According to r2SCAN, Ge-IV has a density of states N(E) averaged over approximately EF ± 0.2 eV of 0.126 states/eV per atom and an E − E(diamond structure) of 165.7 meV per atom. According to rev-vdW-DF2, Pt2SnS6 [#162] (-2% biaxial strain in the (0001) plane) (remark: doubtful) has a mh* (harmonic average over directions) of 0.966 m_0. In experiments on unstrained Cr2O3 (R-3c), the volume is 9.65 Å³/atom (diffraction). According to rigid-ion Morse (force field), eskolaite (Cr2O3) (+2% biaxial strain in the (10-10) plane) has a mean atomic volume of 10.1 Å³ per atom. At the r2SCAN level, In4Al4P4Sb3As [R3m] shows a mean atomic volume of 26.6 Å³ per atom. According to MACE-MPA-0 (machine-learned potential), VZrTi2Se8 [#164] (remark: doubtful: it includes the strain energy of another functional's geometry) has a ΔEf of -1.03 eV per atom. At the PET-MAD-S 1.6 (machine-learned potential) level, Co3IrRu2Ta2 [#12] (-0.75% biaxial strain in the (001) plane) shows a mean atomic volume of 13.2 Å³ per atom. At the rigid-ion Morse (force field) level, SnSiO4 [Cmmm] shows a mean atomic volume of 10.1 Å³ per atom. According to PBE, L10 GaMn [#123] has a mean atomic volume of 13.5 Å³ per atom. Measurements on Pd (Fm-3m) find a bulk modulus of 180.8 GPa (298 K, isothermal). At the PBE level, Pd shows a bulk modulus K of 168 GPa. At the r2SCAN+D3(BJ) level, AlAgSSe [#160] (-1.5% biaxial strain in the (0001) plane) (remark: without LO-TO splitting) shows a highest Γ-point phonon frequency of 564 1/cm. At the PBEsol+SOC level, Zn2ScAu [#225] (remark: doubtful: it includes the strain energy of another functional's geometry) shows a ΔEf of -0.48 eV per atom. At the LDA level, SnZn2SeTe2 [P-3m1] shows a density of states N(E) averaged over approximately EF ± 0.2 eV of 0.201 states/eV per atom. At the PBE+D3(BJ) level, Al2PAs [#160] shows a min. optical phonon freq. at Γ (imag. as negative) of 85.91 1/cm. At the rev-vdW-DF2 level, Al2NaKTe4 [#97] shows a min. optical phonon freq. at Γ (imag. as negative) of 49.31 1/cm. At the WC level, Zr6BSn2 [#189] shows a calculated energy band gap of 0.00 eV. At the PBE0 level, Cr4AlCuS8 [#216] shows a calculated energy band gap of 2.28 eV.